Computed values

cubic perovskite BaMoO3 (Pm-3m) | r2SCAN meta-GGA | volume 13.2 Å³/atom
WRe (Cmmm), -1% (100) biaxial strain | DFT (PBE) | volume 15.4 Å³/atom
La5AlO9 (R3) | MACE-MPA-0 (machine-learned potential) | volume 16.0 Å³/atom
MnNiCl2I2 (Cm) | rev-vdW-DF2 | volume 25.7 Å³/atom
Li6NBr3 (I4/m), -4.5% [100] uniaxial strain | DFT (PBE) | volume 17.6 Å³/atom [experiment: unstrained Li6NBr3 (Fm-3m): volume = 17.59 Å³/atom (diffraction)]
NaMnAs (P4/nmm) | r2SCAN meta-GGA | volume 20.5 Å³/atom [experiment: volume = 20.87 Å³/atom (diffraction)]
Ga2SiTe (P3m1), +1% biaxial strain in the (0001) plane | r²SCAN+rVV10 | volume 25.9 Å³/atom
SnSiC2 (Pmm2) | rev-vdW-DF2 | volume 14.9 Å³/atom
Ta3AlC2 (P63/mmc) | PET-OMAD-S (machine-learned potential) | volume 13.1 Å³/atom [experiment: volume = 13.32 Å³/atom (293 K, diffraction)]
Ni2GeSi (Pmn21), -2% [100] uniaxial strain | PET-OMAD-S (machine-learned potential) | volume 12.4 Å³/atom
Cs3Cl2Br (Immm), -1.2% uniaxial strain along [100] | DFT (PBEsol) | volume 42.8 Å³/atom
MgZnO2 (P3m1), +1% (0001) biaxial strain | LDA+U | volume 11.5 Å³/atom
SnPbSi2Ge4 (I-4), -1% (001) biaxial strain | DFT (PBEsol) | volume 25.0 Å³/atom
MoAlGe (P3212), +2.4% (0001) biaxial strain | DFT (PBEsol) | volume 15.4 Å³/atom
GeSiC2 (P-4m2) | MACE-MPA-0 (machine-learned potential) | volume 11.4 Å³/atom
NaCl-type lanthanum arsenide, -3.6% (001) biaxial strain | DFT (PBE) | volume 27.9 Å³/atom [experiment: unstrained LaAs (Fm-3m): volume = 29.09 Å³/atom (diffraction)]